{"compound": "PbAs2O6", "space_group": "P-31m", "method": "r2SCAN+rVV10", "total magnetic moment per atom [μ_B/atom]": 0.00}
{"compound": "SrCaCu₄S₄", "space_group": "P2/m", "method": "r2SCAN+rVV10", "total magnetic moment per atom [μ_B/atom]": 0.00}
{"compound": "Li₂Sb", "space_group": "P-62c", "method": "r²SCAN", "total magnetic moment per atom [μ_B/atom]": 0.00}
{"compound": "HoMn₆GaGe₅", "space_group": "Cmm2", "method": "r²SCAN", "remark": "4f moments left out", "total magnetic moment per atom [μ_B/atom]": 0.00}
{"compound": "CuMnFeO₄", "space_group": "Imma", "method": "r²SCAN", "total magnetic moment per atom [μ_B/atom]": 0.00}
{"compound": "cubic K₂PtI₆", "method": "r2SCAN+rVV10", "total magnetic moment per atom [μ_B/atom]": 0.00}
{"compound": "ScCrF₆", "space_group": "Imma", "method": "r2SCAN+U", "total magnetic moment per atom [μ_B/atom]": 0.00}
{"compound": "Li₅Mn₃O₈", "space_group": "F222", "method": "r2SCAN+U", "total magnetic moment per atom [μ_B/atom]": 0.62}
{"compound": "LaNiSb₂", "space_group": "P4/nmm", "method": "r2SCAN+rVV10", "total magnetic moment per atom [μ_B/atom]": 0.00}
{"compound": "Cs₂Tl₃Zn₂F₉", "space_group": "I4/mmm", "method": "r2SCAN+rVV10", "total magnetic moment per atom [μ_B/atom]": 0.00}
{"compound": "Sr2MgMoO6", "space_group": "I4/m", "method": "r²SCAN", "total magnetic moment per atom [μ_B/atom]": 0.00}
{"compound": "Se15Br2Cl2", "space_group": "C2", "method": "r2SCAN+rVV10", "total magnetic moment per atom [μ_B/atom]": 0.00}
{"compound": "Ba₂FeO₃", "space_group": "Immm", "method": "HSE", "total magnetic moment per atom [μ_B/atom]": 0.00}
{"compound": "Sr3Ca3Cd2", "space_group": "P4/mmm", "method": "r²SCAN", "total magnetic moment per atom [μ_B/atom]": 0.00}
{"compound": "U₂CoNiSn₂", "space_group": "P-4m2", "method": "GGA-PBE", "total magnetic moment per atom [μ_B/atom]": 0.00}
{"compound": "ScVO₃", "space_group": "Cc", "method": "r2SCAN+U+rVV10", "total magnetic moment per atom [μ_B/atom]": 0.00}
{"compound": "Cs₂PtAs₂", "space_group": "Pnma", "method": "r²SCAN", "total magnetic moment per atom [μ_B/atom]": 0.00}
{"compound": "LiCaP", "space_group": "Pnma", "method": "r2SCANh", "total magnetic moment per atom [μ_B/atom]": 0.00}
{"compound": "Ru2TaSb", "space_group": "I4/mmm", "method": "r²SCAN", "total magnetic moment per atom [μ_B/atom]": 0.00}
{"compound": "CrO₂", "space_group": "I4/m", "method": "GGA-PBE", "total magnetic moment per atom [μ_B/atom]": 0.67, "lab value": "CrO2 (rutile, P42/mnm): saturation moment per atom 0.6667 μB (powder, 10 K, magnetometry)"}
{"compound": "La2VTcO6", "space_group": "P21/c", "method": "r²SCAN", "total magnetic moment per atom [μ_B/atom]": 0.00}
{"compound": "Zn₃SiSb₂Te₂", "space_group": "P-4m2", "method": "r2SCAN+rVV10", "total magnetic moment per atom [μ_B/atom]": 0.00}
{"compound": "Na₅Ni₃F₁₈", "space_group": "C2", "method": "r2SCAN+U", "remark": "the magnetic order is undecided", "total magnetic moment per atom [μ_B/atom]": 0.04}
{"compound": "Ag₂PdBr₄", "space_group": "P2₁/c", "method": "r2SCAN+rVV10", "total magnetic moment per atom [μ_B/atom]": 0.00}
{"compound": "SrV2F6", "space_group": "P-31m", "method": "r2SCAN+U", "total magnetic moment per atom [μ_B/atom]": 0.00}
{"compound": "MgRu4Sn3", "space_group": "R3", "method": "r²SCAN", "total magnetic moment per atom [μ_B/atom]": 0.00}
{"compound": "LiInSnF₆", "space_group": "R3", "method": "r²SCAN", "total magnetic moment per atom [μ_B/atom]": 0.00}
{"compound": "LuTaRu2", "space_group": "Fm-3m", "method": "GGA-PBE", "total magnetic moment per atom [μ_B/atom]": 0.00}
{"compound": "AgVP₂S₆", "space_group": "P2/c", "method": "r2SCAN+rVV10", "total magnetic moment per atom [μ_B/atom]": 0.00}
{"compound": "Na₈Pd₉Pb₃", "space_group": "Cmm2", "method": "r²SCAN", "total magnetic moment per atom [μ_B/atom]": 0.00}
{"compound": "K₄NaAl₅Te₁₀", "space_group": "I4/m", "method": "HSEsol", "total magnetic moment per atom [μ_B/atom]": 0.00}
{"compound": "Ba2LaNiO5", "space_group": "Ima2", "method": "r2SCAN+U", "total magnetic moment per atom [μ_B/atom]": 0.00}